## magnesium zinc selenide (MgZnSe$_2$) (R$\bar{3}$m), +2% equibiaxial strain in (0001)
r²SCANh results
computed band gap E$_g$: 1.3 eV

## Sn$_4$SSe$_3$ (R$\bar{3}$m), lattice fixed to that of Pb$_4$SSe$_3$
mTASK results
computed band gap E$_g$: 0.2 eV
measured: unstrained Sn4SSe3 (alloy, Pnma): band gap = 0.99 eV (77 K)

## copper thiophosphate (Pmn2$_1$)
B3PW91 results
computed band gap E$_g$: 2.6 eV

## cobalt sulfarsenide (Pmn2$_1$)
MS2 results
computed band gap E$_g$: 0.4 eV
measured: CoAsS (cobaltite, Pca21): band gap = 0.75 eV (298 K)

## cesium rubidium sulfide (CsRbS$_2$) (Imm2)
HSEsol results
computed band gap E$_g$: 2.7 eV

## Na$_4$H$_2$O$_2$BrCl (Pm), -2% [010] uniaxial strain
DFT (LDA) results
computed band gap E$_g$: 3.5 eV

## CaGeN (P4/nmm)
DFT-HSE06 results
computed band gap E$_g$: 0.0 eV

## KLi2LaP2 (P-3m1)
MGGAC results
computed band gap E$_g$: 1.6 eV

## In$_2$NAs (P3m1), +3% equibiaxial strain in (10$\bar{1}$0)
DFT-PBEsol results
computed band gap E$_g$: 0.0 eV

## La2Au4Zn2GaSn (C222)
LAK results
computed band gap E$_g$: 0.0 eV

## InGa$_2$BAsP$_3$ (Cm)
HSEsol+SOC results
computed band gap E$_g$: 0.9 eV

## ZnGa3Ge4 (Imm2)
HSEsol results
computed band gap E$_g$: 0.0 eV

## In3GaP2Sb2 (Cm)
HSEsol results
computed band gap E$_g$: 0.2 eV

## C54 titanium digermanide, under biaxial strain of +1% in the (001) plane, other dimensions fixed
DFT-HSE06 results
computed band gap E$_g$: 0.0 eV
measured: unstrained TiGe2 (Fddd): band gap = 0 eV (metallic, no gap)

## beryllium cadmium telluride (BeCd$_2$Te$_3$) (P3m1), +1.2% equibiaxial strain in (0001)
DD-r²SCANH+SOC results
computed band gap E$_g$: 2.0 eV

## iron distannide (Fmmm)
PBEsol+DMFT results
computed band gap E$_g$: 0.0 eV

## copper indium gallium telluride (Cu$_2$InGaTe$_4$) (I$\bar{4}$), under biaxial strain of +2.25% in the (110) plane, other dimensions fixed
DFT-HSE06 results
computed band gap E$_g$: 1.0 eV
measured: Cu2InGaTe4 (alloy, I-42d): band gap = 1.27 eV (film, optical absorption)

## NbRuIrCo (Pmmm), +0.8% biaxial strain in the (001) plane
HSE03+SOC results
computed band gap E$_g$: 0.0 eV

## Cd$_6$TeS$_5$ (P1)
DFT-PBEsol results
remark: doubtful: the gap is so narrow that the bands may be crossed or inverted
computed band gap E$_g$: 0.1 eV

## CsAcTeSe (R3m)
r²SCAN+D4 results
computed band gap E$_g$: 2.4 eV

## cesium magnesium hydride (CsMgH$_3$) (R$\bar{3}$m)
r²SCAN+SOC results
computed band gap E$_g$: 3.3 eV

## strontium calcium oxide (SrCaO$_2$) (P4/mmm), lattice fixed to that of CaCdO$_2$
GW (G0W0 from r²SCAN) results
computed band gap E$_g$: 5.2 eV

## Ta2NbWCu2 (Cmmm, orthorhombic)
HSE12s results
computed band gap E$_g$: 0.0 eV

## hafnium zirconium molybdenum telluride (HfZrMoTe$_6$) (P3m1)
HSE12s+SOC results
computed band gap E$_g$: 0.0 eV

## HCFC-31 (P2$_1$)
DFT-r2SCAN results
computed band gap E$_g$: 6.8 eV

## Mo2Pt2Se7Te (P3m1)
GFN1-xTB (tight binding) results
computed band gap E$_g$: 0.0 eV

## Ca$_3$Ag intermetallic (P$\bar{6}$m2)
DFT-HSE06 results
computed band gap E$_g$: 0.0 eV

## Pt$_2$Zn$_5$Au intermetallic (I4/mmm)
DFT-PBEsol results
computed band gap E$_g$: 0.0 eV

## Ta$_2$WMo intermetallic (P4/mmm)
DFT-HSE06 results
computed band gap E$_g$: 0.0 eV

## CaReF6 (R-3m), on the lattice of SrReF6
DFT-HSE06 results
computed band gap E$_g$: 4.1 eV

## SnGe$_2$STe$_2$ (Cm)
DFT-HSE06 results
computed band gap E$_g$: 0.6 eV

## Sr$_2$Pt$_2$Al intermetallic (Immm)
rev-vdW-DF2 results
computed band gap E$_g$: 0.0 eV